First-principles data

formula & space group & system & method & remark & result & measured \\
\hline
SiGe & Pm, monoclinic & Ge_Si⁰ (site 4 of 4), 32-atom supercell & HSE06@PBE & - & calculated widest gap near the Fermi level 0.872 eV; calculated gap between filled and empty levels 0.872 eV & Si0.5Ge0.5 (alloy, amorphous): optical gap = 1.45 eV (film, hydrogenated a-Si,Ge:H, about 50 at.% Ge, glow discharge, Tauc plot) \\
Si3Ge3N8 & Pm & Bi substituting for Ge (site 2 of 3), 1 in 6 & r2SCAN & doubtful: the moment doesn't fit the electron count, so bands are partly filled on this k-mesh & calculated widest gap near the Fermi level 1.384 eV; calculated gap between filled and empty levels 0.000 eV & - \\
GaAlN2 & R-3m & neutral N interstitial, 32-atom cell & HSE06 & - & calculated widest gap near the Fermi level 2.333 eV; calculated gap between filled and empty levels 0.000 eV; net spin moment of the cell 0.997 μB; largest spin moment on one atom 0.209 μB & - \\
Bi₂InSbTe₃Se₃ & - & 2D form & HSE06@PBE & - & calculated widest gap near the Fermi level 1.151 eV; calculated gap between filled and empty levels 1.151 eV & - \\
InAlO₃ & R32, rhombohedral & Fᵢ⁰, 40-atom supercell & LDA & doubtful & calculated widest gap near the Fermi level 1.296 eV & - \\
SiO₂ (silica) & P6₃22, hexagonal & B_Si, 1/12 substitution & r²SCAN+rVV10 & - & calculated widest gap near the Fermi level 5.633 eV; calculated gap between filled and empty levels 0.000 eV & undoped SiO2 (phase not stated): band gap = 9.0 eV (indirect) \\
WMoS₂Se₂ & Cm, monoclinic & Te_S (next to 1 Mo and 2 W), 1/12 substitution & PBE+D3(BJ) & - & calculated widest gap near the Fermi level 0.791 eV; calculated gap between filled and empty levels 0.791 eV & WMoS2Se2 (alloy, P63/mmc): optical gap = 1.74 eV (nanostructure, UV-Vis absorbance) \\
Be5ZnO6 & Cm & neutral O interstitial, 36-atom cell & PBEsol & - & calculated widest gap near the Fermi level 4.564 eV; calculated gap between filled and empty levels 4.564 eV & - \\